Simulation summary

crystal & symmetry & case & functional & remark & atomic volume [Å³/atom] & lab value \\
\hline
Ta$_3$W$_2$Zr & P4/mmm & - & optB88-vdW & - & 18 & - \\
BiSbSc$_2$Ti$_2$ & I4mm & - & DFT-r2SCAN & - & 22 & - \\
Ag$_2$S$_3$Sb & Imm2 & - & MACE-MPA-0 (machine-learned potential) & - & 25 & - \\
AgAuBeGeO$_4$ & I$\bar{4}$ & - & DFT-HSE06 & - & 12 & - \\
Ba$_2$BiNbO$_6$ & R$\bar{3}$ & biaxially strained by -2% in the (0001) plane & DFT-r2SCAN & - & 15 & - \\
Hf$_2$PtV & P4/mmm & - & DFT (LDA) & - & 17 & - \\
ordered Sc$_{0.75}$Al$_{0.25}$N & Pm$\bar{3}$m & biaxially strained by +1.5% in the (001) plane & DFT-PBEsol & - & 11 & - \\
La$_2$O$_2$Se & I4/mmm & biaxially strained by -1% in the (001) plane & DFT-r2SCAN & - & 20 & unstrained La2O2Se (P-3m1): volume = 20.44 Å³/atom (diffraction) \\
AsSb$_2$Sn & Pmm2 & - & DFT-HSE06 & - & 28 & - \\
RuNO2F6 & Cmmm & at 1.5 GPa & r²SCAN+D3(BJ) & - & 12 & - \\
Ga$_2$Ir$_2$MgY & P$\bar{3}$m1 & - & DFT-PBEsol & - & 17 & - \\
MAX-phase CGaNb$_2$ & - & biaxially strained by +2.4% in the (10$\bar{1}$0) plane & DFT-PBEsol & - & 15 & - \\
Ga$_2$LaRu$_2$ & I4/mmm & - & PET-OMAD-S (machine-learned potential) & doubtful: it relaxed to a cell whose proportions differ from the given one's by over 8% & 18 & - \\
alpha-Si3N4 & P31c & +3% biaxial strain in the (11-20) plane & GFN1-xTB (tight binding) & - & 12 & unstrained Si3N4 (P31c): volume = 10.49 Å³/atom (diffraction) \\
LaSi$_2$Zn$_2$ & P4/mmm & - & DFT-PBEsol & - & 18 & - \\
NbIrIn & P-62m & - & DFT-PBEsol & - & 17 & - \\